[HSE06] SiO2 (C2, no. 5): theoretical band gap = 7.6 eV [measured: SiO2 (P3221): optical gap = 8.5 eV (the onset of absorption, not the exciton's peak, at 80 K, by optical absorption, on a single crystal)]
[HSE06] Bi3SbSi2O10 (P1, no. 1): theoretical band gap = 3.8 eV
[HSE06] yttrium rhodium platinum boride YRh2PtB (P4/mmm, no. 123), fixed LaRh2PtB cell: theoretical band gap = 0.0 eV
[PBEsol] intermetallic InNiCu2Sn8 (I4/mmm, no. 139): theoretical band gap = 0.0 eV
[r2SCAN] intermetallic Zr2Pd (I4/mmm, no. 139), fixed Ti2Pd cell: theoretical band gap = 0.0 eV
[revM11] Zn3SSe2 (P3m1): theoretical band gap = 7.1 eV
[HSE06] Mg2Cd2STe3 (Cm): theoretical band gap = 2.0 eV
[HSE12s] Hf3TiPd2 (P4mm), -0.8% biaxial strain in the (001) plane: theoretical band gap = 0.0 eV
[HISS+SOC] HfTaMo2 (P4/mmm): theoretical band gap = 0.0 eV
[SCAN0] yttrium scandium indium nitride Y2ScInN4 (P4mm, no. 99), ε_biax = -1% in the (001) plane: theoretical band gap = 2.4 eV
[HSE06] MgCdHg2Te4 (Pm): theoretical band gap = 1.1 eV
[HSE06] intermetallic Ta4W (R-3m, no. 166), uniaxial [11-20] strain of -4.5%, laterally clamped: theoretical band gap = 0.0 eV
[HSE06] intermetallic VCrNi8 (P4/m, no. 83), ε_biax = -2.4% in the (001) plane: theoretical band gap = 0.0 eV
[PBEsol+D3] GeO2 (Pna2_1, no. 33): theoretical band gap = 3.3 eV [measured: GeO2 (amorphous): optical gap = 5.6 eV (absorption edge, fused glass)]
[HSE06] Ca4Cd2SbAsBi2 (Cm, no. 8): theoretical band gap = 0.8 eV
[r2SCAN+SOC] strontium copper indium germanide SrCuIn2Ge (I4mm, no. 107): theoretical band gap = 0.0 eV
[HSE06] W4Nb7Mo (I4/mmm), on the lattice of Ta4Nb7Mo: theoretical band gap = 0.0 eV
[HISS] BaO2 (Immm): theoretical band gap = 4.9 eV
[AM05] ZrAg2RbKTe4 (P2, no. 3): theoretical band gap = 1.4 eV
[BEEF-vdW] intermetallic RuAg3 (P-6m2, no. 187): theoretical band gap = 0.0 eV
[LAK] FeB-type TiSi (Pnma, no. 62), ε_biax = +1% in the (001) plane: theoretical band gap = 0.0 eV [measured: unstrained TiSi (Pnma): band gap = 0 eV (metallic, no gap)]
[HSE12] tungsten niobium carbide WNb2C3 (Cm, no. 8): theoretical band gap = 0.0 eV
[HSE06] β-Ga2O3, at p = 10 GPa: theoretical band gap = 4.5 eV [measured: Ga2O3 (C2/m) at ambient pressure: band gap = 4.9 eV (bulk)]
[PBEsol+DMFT] ordered Hf0.75Ti0.25N (Pmm2, no. 25): theoretical band gap = 0.0 eV
[AM05] SnSi4Ge2C (Pm, no. 6), ε_biax = +1% in the (001) plane: theoretical band gap = 0.0 eV
[HSE03] cobalt indium germanide Co3In2Ge2 (Immm, no. 71): theoretical band gap = 0.0 eV
[HSE06] Sr2Pd (I4/mmm): theoretical band gap = 0.0 eV
[WC] TiRu2IrAl2 (Cmmm): theoretical band gap = 0.0 eV
[HSE06] calcium magnesium cadmium oxide CaMg2CdO4 (Cmmm, no. 65), ε_biax = -1.5% in the (001) plane: theoretical band gap = 3.9 eV
[HSE06] intermetallic Ti2WNi (Fm-3m, no. 225), +1% [001] uniaxial strain: theoretical band gap = 0.0 eV
[HSE06+D3(BJ)] magnesium vanadium iodide MgVI4 (R-3m, no. 166): theoretical band gap = 3.5 eV
[PBEsol] AgSbTe2 (Pnma, no. 62): theoretical band gap = 0.7 eV [measured: AgSbTe2 (alloy, Fm-3m): band gap = 0.3 eV (optical reflectance)]